Q: What does r²SCAN+U+rVV10 give for Al2WMoO4Cl8 (C2/m, No. 12)?
A: The shear modulus is 32 GPa and the Young's modulus is 78 GPa.

Task: estimate the r²SCAN result for TiV2Ge (P42/mmc, No. 131).
Answer: shear modulus 71 GPa and Young's modulus 179 GPa

Q: What does r²SCAN+U give for MnZr2O5 (Cmcm)?
A: The shear modulus is 54 GPa and the Young's modulus is 147 GPa.

Q: What does r²SCAN+U give for Mn2Fe2OsF15 (R-3c, No. 167)?
A: The shear modulus is 20 GPa and the Young's modulus is 45 GPa.

Task: estimate the r²SCAN+U result for Mg4NiMn3O8 (C222).
Answer: shear modulus 100 GPa and Young's modulus 251 GPa

Q: What does r²SCAN give for TlIn3S5 (C2/m, No. 12)?
A: The shear modulus is 17 GPa and the Young's modulus is 44 GPa.

Task: estimate the r²SCAN result for Ti13Ga3B20 (P-3m1).
Answer: shear modulus 161 GPa and Young's modulus 384 GPa

Q: What does r²SCAN give for Co5Pd8S14 (C222, No. 21)?
A: The shear modulus is 20 GPa and the Young's modulus is 55 GPa.

Task: estimate the r²SCAN result for TiWC2 (P4/mmm, No. 123).
Answer: shear modulus 228 GPa and Young's modulus 557 GPa

Task: estimate the r²SCAN result for GeO2 (Fd-3m).
Answer: shear modulus 93 GPa and Young's modulus 227 GPa
As measured, GeO2 (amorphous, glass) has a Young's modulus of 43.3 GPa. As measured, GeO2 (tetragonal, P42/mnm) has a shear modulus of 150 GPa (isotropic average).

Task: estimate the r²SCAN+U result for TiTcO4 (P-421m).
Answer: shear modulus 104 GPa and Young's modulus 274 GPa

Q: What does r²SCAN+rVV10 give for MgAl2Se4 (Fd-3m, No. 227)?
A: The shear modulus is 31 GPa and the Young's modulus is 82 GPa.

Task: estimate the r²SCAN result for CrAl3 (I4/mmm, No. 139).
Answer: shear modulus 89.7 GPa and Young's modulus 208 GPa

Q: What does r²SCAN give for ThCr2Si2-type LaNi2As2?
A: The shear modulus is 41 GPa.

Q: What does GGA-PBEsol give for TiMo6Mn (R-3m, No. 166)?
A: The shear modulus is 109 GPa and the Young's modulus is 287 GPa.

Task: estimate the r²SCAN result for Mn3Sn (Pm-3m, No. 221).
Answer: shear modulus 52 GPa and Young's modulus 128 GPa

Task: estimate the r²SCAN result for vanadium(III) nitride (VN) (P63/mmc, No. 194).
Answer: shear modulus 228.3 GPa and Young's modulus 536 GPa
In the lab, VN (NaCl type, Fm-3m) shows a shear modulus of 142 GPa. In the lab, VN (cubic, Fm-3m) shows a Young's modulus of 380 GPa (298 K).

Q: What does r²SCAN give for Fe4Ir (I4/mmm, No. 139)?
A: The shear modulus is 91 GPa and the Young's modulus is 237 GPa.

Task: estimate the r²SCAN result for Co2Mn2Si3PN8 (P-4, No. 81).
Answer: shear modulus 100 GPa and Young's modulus 258 GPa

Q: What does r²SCAN give for Fe2Al7Si2 (P21/c, No. 14)?
A: The shear modulus is 95 GPa and the Young's modulus is 227 GPa.

Task: estimate the r²SCAN+U result for BeCoAlO4 (Pnma).
Answer: shear modulus 165 GPa and Young's modulus 402 GPa

Task: estimate the r²SCAN result for Co2NiAl4 (P4/mmm).
Answer: shear modulus 95 GPa and Young's modulus 233 GPa

Task: estimate the r²SCAN+U result for chromium(III) tantalate (CrTaO4) (I41md, No. 109).
Answer: shear modulus 115 GPa and Young's modulus 296 GPa
Experiment gives CrTaO4 (alloy, P42/mnm) a shear modulus of 107 GPa and a Young's modulus of 268 GPa.

Q: What does r²SCAN give for Cr3GeTe3 (P63/m, No. 176)?
A: The shear modulus is 24 GPa and the Young's modulus is 61 GPa.

Task: estimate the r²SCAN+rVV10 result for Cs3Ba2SrBi3 (Amm2, No. 38).
Answer: shear modulus 10 GPa and Young's modulus 24 GPa

Q: What does r²SCAN give for zirconium(III) nitride (ZrN) (P63/mmc, No. 194)?
A: The shear modulus is 152.2 GPa and the Young's modulus is 382 GPa.
Experimentally, ZrN (Fm-3m) has a Young's modulus of 392 GPa (polycrystal, sound velocity). Experimentally, ZrN (rock salt, Fm-3m) has a shear modulus of 153 GPa (average shear modulus).

Q: What does r²SCAN+rVV10 give for RbAuIn2 (Cmcm)?
A: The shear modulus is 16 GPa and the Young's modulus is 38 GPa.

Task: estimate the r²SCAN+U result for Cu8Cr4Ge7O24 (P2/m).
Answer: shear modulus 48 GPa and Young's modulus 128 GPa

Task: estimate the r²SCAN result for Mn2AuGa (I4/mmm, No. 139).
Answer: shear modulus 40 GPa and Young's modulus 106 GPa

Task: estimate the r²SCAN+rVV10 result for Rb4PtC2I2 (C2/m).
Answer: shear modulus 9 GPa and Young's modulus 22 GPa

Task: estimate the GGA-PBEsol result for Fe4CoBe20Al5 (I-4).
Answer: shear modulus 142.1 GPa and Young's modulus 328 GPa

Task: estimate the r²SCAN result for Nb4Tc2O15 (P-1).
Answer: shear modulus 68 GPa and Young's modulus 172 GPa